{"formula": "rhombohedral InGaO3", "sg": "R-3", "case": "-1.6% uniaxial strain along [1-100]", "xc": "DFT (PBEsol)", "electron effective mass m* [mₑ]": 0.17}
{"formula": "hexagonal GaP", "sg": "P-6m2", "xc": "GFN1-xTB (tight binding)", "G_VRH [GPa]": 20.74, "Young's modulus (Voigt–Reuss–Hill average) [GPa]": 56.88, "ΔE relative to the WZ phase [meV/atom]": 494.4, "ν (Hill average)": 0.371, "measured": "GaP (F-43m): shear modulus 56.5 GPa, Young's modulus 140 GPa, Poisson's ratio 0.31 (single crystal)"}
{"formula": "hexagonal SrReO3", "sg": "P63mc", "xc": "PW91", "remark": "doubtful: it includes the strain energy of another functional's geometry", "E_f [eV per atom]": -1.93}
{"formula": "rhombohedral ordered Si0.5Ge0.3Sn0.2", "sg": "R3m", "case": "+2.4% uniaxial strain along [0001]", "xc": "optB86b-vdW", "mean density of states in a window of roughly ±0.2 eV centred on E_F [states/eV per atom]": 0.057}
{"formula": "rhombohedral GeZrCSn", "sg": "R3m", "xc": "rVV10", "E_f [eV per atom]": 0.17}
{"formula": "orthorhombic Ag3Zn3CdSn", "sg": "Pmm2", "xc": "DFT (PBE)", "remark": "doubtful: the k-mesh, or the interpolation on it, may be too coarse", "mean density of states in a window of roughly ±0.2 eV centred on E_F [states/eV per atom]": 0.301}
{"formula": "tetragonal Ta2V2TiC5", "sg": "I4/mmm", "xc": "SevenNet-l3i5 (machine-learned potential)", "E_f [eV per atom]": -0.59}
{"formula": "cubic K2AuGaH6", "sg": "Fm-3m", "case": "at 3 GPa", "xc": "DFT (PBEsol)", "unit cell dimension a [Å]": 7.626, "volumetric mass density [g/cm^3]": 5.255, "average nearest-neighbour interatomic distance [Å]": 2.060, "Au-site bond length averaged over the 6 nearest neighbours [Å]": 1.900}
{"formula": "trigonal ZrSnS3Se", "sg": "P3m1", "xc": "GW (G0W0@PBE)", "computed minimum vertical band gap [eV]": 1.968}
{"formula": "cubic KCdF3", "sg": "Pm-3m", "xc": "r2SCAN meta-GGA", "remark": "doubtful", "volumetric mass density [g/cm^3]": 4.069}
{"formula": "InSe", "case": "sheet", "xc": "SCAN", "electron affinity [eV]": 4.26}
{"formula": "tetragonal TmPt3Ni12", "sg": "P4/mmm", "xc": "DFT (PBE)", "unit cell dimension a [Å]": 3.681, "lattice constant c [Å]": 14.77}
{"formula": "orthorhombic ordered NiGe0.5Si0.5", "sg": "Pmm2", "case": "+1% biaxial strain in the (001) plane", "xc": "DFT (PBEsol)", "maximum distance from Ni to its first-shell neighbors [Å]": 2.711, "out-of-plane strain ε_⊥ for the (001) orientation [%]": -0.650}
{"formula": "trigonal CuCl2", "sg": "P-3m1", "xc": "DFT-LDA", "remark": "doubtful: it includes the strain energy of another functional's geometry", "relative energy vs. the P4/mmm polymorph [meV/atom]": -197.2}
{"formula": "tetragonal FePt2Ni9", "sg": "P4/mmm", "case": "+3% biaxial strain in the (110) plane", "xc": "EAM (force field)", "volume per atom [Å³ per atom]": 11.7}
{"formula": "hexagonal BaZrS3", "sg": "P63/mmc", "xc": "r2SCAN+SOC", "remark": "doubtful: the gap is so narrow that the bands may be inverted", "electron effective mass m* [mₑ]": 0.17}
{"formula": "tetragonal CsPbI3", "sg": "I4/mcm", "xc": "DFT (PBE)", "volume per atom [Å³ per atom]": 50.8, "measured": "CsPbI3 (Pnma): volume 47.46 Å³/atom (295 K, diffraction)"}
{"formula": "1T-TiSe2", "case": "at 4.5 GPa", "xc": "optB88-vdW", "lowest q = 0 optical phonon frequency ν_opt (minus sign if imaginary) [cm-1]": 144.5}
{"formula": "CuPt-ordered Ga0.5Al0.5As", "xc": "PET-OMat-S (machine-learned potential)", "remark": "without LO-TO splitting", "ω_max(Γ) [cm-1]": 347}
{"formula": "hexagonal HgPbS2", "sg": "P-6m2", "xc": "vdW-DF", "remark": "doubtful: it includes the strain energy of another functional's geometry", "E_f [eV per atom]": -0.29}
{"formula": "cubic In4AsN3", "sg": "P-43m", "case": "+2.25% uniaxial strain along [111]", "xc": "DFT (PBE)", "volume per atom [Å³ per atom]": 19.1}
{"formula": "rhombohedral PdAuAl4", "sg": "R-3m", "case": "at 5 GPa", "xc": "DFT (PBE)", "mean density of states in a window of roughly ±0.2 eV centred on E_F [states/eV per atom]": 0.336}
{"formula": "GeSi5", "sg": "Imm2", "case": "+1% uniaxial strain along [001]", "xc": "GW (G0W0@PBE)", "computed bandgap energy [eV]": 0.98}
{"formula": "monoclinic BaCaMg4Bi4", "sg": "P2/m", "xc": "DFT (PBEsol)", "harmonic average of the effective mass of holes over crystal directions [mₑ]": 0.093}